DFT results

DFT (PBE) predicts that SrCaSi (space group #62) has a V/N of 30.4 A^3/atom. Measurements on it find a volume of 30.63 Å³/atom (diffraction).